Simulation summary

DFT-PBEsol run on Ni2La3O6 [I4/mmm], P = 2 GPa finished: volume = 13 Å³ per atom [observed: Ni2La3O6 (I4/mmm) at ambient pressure: volume 13.83 Å³/atom (298 K, diffraction)]
WC run on PdPt7 [Fm-3m], P = 12 GPa finished: volume = 14 Å³ per atom
DFT (r2SCAN) run on BiLuMg2O6 [R3] finished: volume = 12 Å³ per atom
PET-OMat-S (machine-learned potential) run on InCd2LiSe4 [I-42m], +1.5% (001) biaxial strain finished: volume = 29 Å³ per atom
DFT (r2SCAN) run on KCu4Bi3 [P4/mmm] finished: volume = 23 Å³ per atom
MACE-MPA-0 (machine-learned potential) run on Co4PtFe [Pmm2] finished: volume = 12 Å³ per atom
DFT-PBEsol run on Sr2AgPd3Al4 [P-4m2] finished: volume = 20 Å³ per atom
DFT (r2SCAN) run on BaLiPt [P4/nmm] finished: volume = 24 Å³ per atom
BEEF-vdW run on In3GaAsSb3 [R3m], +1.6% biaxial strain in the (10-10) plane finished: volume = 35 Å³ per atom
GFN1-xTB (tight binding) run on Pt4SnS7Se3 [P3m1] (remark: doubtful: it relaxed to a cell whose proportions differ from the given one's by over 8%) finished: volume = 17 Å³ per atom
DFT (r2SCAN) run on InAlPt [P4/nmm] finished: volume = 19 Å³ per atom
PET-OMAD-S (machine-learned potential) run on γ-MoC [P-6m2], -0.75% biaxial strain in the (0001) plane finished: volume = 10 Å³ per atom
DFT-PBEsol run on Cd2STe [Pmc21] finished: volume = 29 Å³ per atom
DFT-PBEsol run on ZnWV [P3m1], -1% (11-20) biaxial strain finished: volume = 14 Å³ per atom
DFT (r2SCAN) run on γ-AlTi [P4/mmm] finished: volume = 16 Å³ per atom
DFT-PBEsol run on Be4CdTe5 [P3m1] finished: volume = 24 Å³ per atom
DFT (r2SCAN) run on Sn2Rh [Fddd] finished: volume = 20 Å³ per atom [observed: Sn2Rh (I4/mcm): volume 19.25 Å³/atom (diffraction)]
DFT-PBEsol run on cubic CaSiO3 perovskite [Pm-3m], -4.5% uniaxial strain along [001] finished: volume = 9 Å³ per atom [observed: unstrained CaSiO3 (P-1): volume 12.56 Å³/atom (diffraction)]
HISS run on GaPd9Sc2 [P4/mmm] finished: volume = 15 Å³ per atom
hybrid DFT (HSE06) run on NaKRbSb [P63mc] finished: volume = 40 Å³ per atom
DFT (r2SCAN) run on Ru2CuAg3 [Amm2], -0.75% (001) biaxial strain finished: volume = 15 Å³ per atom
DFT (r2SCAN) run on antiperovskite Sr3GeO [Pnma], +2.4% uniaxial deformation along [010] finished: volume = 26 Å³ per atom [observed: unstrained Sr3GeO (Pnma): volume 25.73 Å³/atom (diffraction)]
DFT-PBEsol run on SnLu2O [P4/nmm], +3% uniaxial deformation along [110] finished: volume = 20 Å³ per atom
TM run on ZnSc2GdN [P4/mmm] finished: volume = 19 Å³ per atom
HSE06+D3 run on Hf2ZrSn2Se10 [P-3m1], -2% biaxial strain in the (0001) plane finished: volume = 25 Å³ per atom
optB86b-vdW run on SnAl4C2Se [P-6m2] finished: volume = 14 Å³ per atom
DFT-PBEsol run on Ni3Pt4Mo [I4/mmm], P = 3 GPa finished: volume = 13 Å³ per atom
EAM (force field) run on MgZrAu [P4/nmm] finished: volume = 21 Å³ per atom
DFT (r2SCAN) run on SnCdPb2Te4 [P2/m] finished: volume = 32 Å³ per atom
DFT (r2SCAN) run on La2WO6 [Pmn21], -0.75% biaxial strain in the (001) plane finished: volume = 15 Å³ per atom [observed: unstrained La2WO6 (Pmn21): volume 15.04 Å³/atom (298 K, diffraction)]
HSE06+D3 run on TiSeS4 [P2/m], -2.4% (100) biaxial strain finished: volume = 20 Å³ per atom
MACE-MPA-0+D3(BJ) (machine-learned potential) run on SiO2 [I41/amd], anatase-type starting geometry finished: volume = 9 Å³ per atom [observed: SiO2 (P3121): volume 12.56 Å³/atom (diffraction)]